{"formula": "AgNdO2", "sg": "I41/amd, No. 141", "xc": "hybrid DFT (HSE06)", "net magnetic moment μ [μB per atom]": 0.75}
{"formula": "CoAg3Cu2", "sg": "P4mm", "xc": "DFT-LDA", "net magnetic moment μ [μB per atom]": 0.25}
{"formula": "Sn2FeNbO6", "sg": "Pmm2", "case": "+1.6% uniaxial strain along [010]", "xc": "rev-vdW-DF2", "net magnetic moment μ [μB per atom]": 0.50}
{"formula": "Mn3Ta4O12F2", "sg": "R-3m, No. 166", "xc": "PBE+U", "net magnetic moment μ [μB per atom]": 0.71}
{"formula": "MnMg2S3", "sg": "I-4m2, No. 119", "xc": "DFT (PBEsol)", "net magnetic moment μ [μB per atom]": 0.00}
{"formula": "Co3ZnF8", "sg": "P2/m, No. 10", "case": "uniaxial strain ε = -1.5% along [010]", "xc": "DFT (PBEsol)", "net magnetic moment μ [μB per atom]": 0.75}
{"formula": "CdI2-type VTe2", "case": "uniaxial strain ε = +3% along [0001]", "xc": "LDA (VWN)", "net magnetic moment μ [μB per atom]": 0.00}
{"formula": "Mo6Mn4Ru5", "sg": "P42/mnm", "xc": "DFT (PBE)", "net magnetic moment μ [μB per atom]": 0.00}
{"formula": "infinite-layer SrFeO2", "case": "ferromagnetic", "xc": "DFT (PBE)", "net magnetic moment μ [μB per atom]": 0.80}
{"formula": "Fe5Co2Pt2Ni", "sg": "P4/mmm, No. 123", "case": "uniaxial strain ε = -2% along [110]", "xc": "DFT (PBEsol)", "net magnetic moment μ [μB per atom]": 1.80}
{"formula": "VW2NbS8", "sg": "P3m1", "case": "+1.5% biaxial strain in the (0001) plane", "xc": "vdW-DF2", "net magnetic moment μ [μB per atom]": 0.07}
{"formula": "NiIrCl6", "sg": "C2", "case": "-3% uniaxial strain along [100]", "xc": "PBE+D3(BJ)", "net magnetic moment μ [μB per atom]": 0.13}
{"formula": "VSnS4", "sg": "C2/m, No. 12", "case": "uniaxial strain ε = +2.4% along [001]", "xc": "PBE+D3(BJ)", "net magnetic moment μ [μB per atom]": 0.11}
{"formula": "Ba4EuGa5Pb", "sg": "Amm2, No. 38", "xc": "PBE+U", "net magnetic moment μ [μB per atom]": 0.00}
{"formula": "SrCaRu2O6", "sg": "P4/mmm, No. 123", "xc": "PBEsol+U", "net magnetic moment μ [μB per atom]": 0.38}
{"formula": "C14 HfFe2", "case": "external pressure of 10 GPa", "xc": "RPBE", "net magnetic moment μ [μB per atom]": 1.00, "measured": "HfFe2 (Fd-3m) at ambient pressure: net moment = 1.12 μB/atom (at 4.2 K)"}
{"formula": "MnSnN2", "sg": "P3m1, No. 156", "xc": "WC", "net magnetic moment μ [μB per atom]": 0.57}
{"formula": "RhCo", "sg": "R-3m, No. 166", "case": "-1% equibiaxial strain in (11-20)", "xc": "DFT (PBEsol)", "net magnetic moment μ [μB per atom]": 0.87}
{"formula": "EuZn2Ge2", "sg": "P4/nmm", "case": "+4.5% biaxial strain in the (110) plane, other dimensions held", "xc": "DFT (PBEsol)", "net magnetic moment μ [μB per atom]": 1.38, "measured": "unstrained EuZn2Ge2 (I4/mmm): saturation moment per atom = 1.32 μB (powder, in a saturating field, 2 K, magnetization at 5.5 T)"}
{"formula": "Ru2Co2Cu3Al7", "sg": "P4mm", "case": "at 9 GPa", "xc": "DFT (PBE)", "net magnetic moment μ [μB per atom]": 0.00}
{"formula": "2H-BaMnO3", "sg": "P63/mmc, No. 194", "case": "external pressure of 3 GPa", "xc": "DFT (PBEsol)", "remark": "not the ground state", "net magnetic moment μ [μB per atom]": 0.60}
{"formula": "NaKMnF4", "sg": "I4mm, No. 107", "xc": "PBE+U", "net magnetic moment μ [μB per atom]": 0.71}
{"formula": "inverse Heusler Mn2CoSi", "xc": "DFT (PBEsol)", "net magnetic moment μ [μB per atom]": 0.75}
{"formula": "Ca2Ti2MnO8", "sg": "C2/m, No. 12", "case": "-1% equibiaxial strain in (001)", "xc": "DFT (r2SCAN)", "net magnetic moment μ [μB per atom]": 0.23}